| formula | space group | method | remark | formation energy from the elements [eV atom⁻¹] | observed |
|---|---|---|---|---|---|
| tetragonal Ca₂ZnSnN | P4/mmm | DFT (r2SCAN) | - | -0.64 | - |
| rhombohedral CdSiN₂ | R3̄m | PET-OMat-S (machine-learned potential) | - | 0.41 | - |
| tetragonal LaTaNbCu₂ | I4̄m2 | hybrid DFT (HSE06) | - | 0.26 | - |
| orthorhombic Sr₂HfSe₄ | Pbam | DFT (PBEsol) | - | -1.72 | - |
| AuCNS | R3m | DFT (LDA) | - | 0.42 | - |
| Sc3Co6In2Ga | C2/m | DFT (r2SCAN) | - | -0.16 | - |
| rhombohedral Ti₂Co₃Al | R3̄m | DFT (r2SCAN) | - | -0.30 | - |
| orthorhombic MgHg₂Zn₂Se₅ | Imm2 | DFT (LDA) | - | -0.57 | - |
| Ru4NiPdAl4 | Amm2 | BEEF-vdW | - | -0.44 | - |
| tetragonal Mg₂CdZnTe₄ | P4̄2m | r²SCAN+D3(BJ)-ATM | - | -0.78 | - |
| Sc2ZnIn | Fm-3m | SevenNet-0 (machine-learned potential) | - | -0.43 | - |
| monoclinic ordered MgS₀.₆Se₀.₄ | Cm | hybrid DFT (HSE06) | - | -1.50 | - |
| ilmenite CdSnO₃ | R3̄ | SevenNet-0 (machine-learned potential) | - | -1.47 | - |
| Rb2ZnCl4 | I4/mmm | hybrid DFT (HSE06) | - | -1.74 | - |
| trigonal Y₃N₂ | P3̄m1 | DFT (LDA) | - | -1.69 | - |
| trigonal Tb₂O₂S | P3̄m1 | DFT (r2SCAN) | - | -3.38 | formation enthalpy -1763 kJ/mol, or -3.654 eV/atom (powder, average of compiled experimental values) |
| tetragonal Y₂GaAlN₄ | I4̄ | PET-OMat-S (machine-learned potential) | - | -1.15 | - |
| Zr2N | Pnnm | DFT (LDA) | doubtful: it includes the strain energy of another functional's geometry | -1.55 | - |
| V2SiMoC4 | P3m1 | PET-OMat-S (machine-learned potential) | - | 0.16 | - |
| monoclinic Ca₂Os₂Ge₂C | C2/m | r²SCAN+SOC | - | -0.49 | - |
| monoclinic Sn₂Ge₃Se₆ | C2 | rVV10 | doubtful: it includes the strain energy of another functional's geometry | -0.28 | - |
| hexagonal Ti₃Rh₃Ni₂B | P6̄2m | hybrid DFT (HSE06) | - | -0.85 | - |
| trigonal LuAlWO₆ | P312 | DFT (LDA) | doubtful: it includes the strain energy of another functional's geometry | -3.16 | - |
| tetragonal W₄C₃ | I4/mmm | DFT (r2SCAN) | - | 0.11 | - |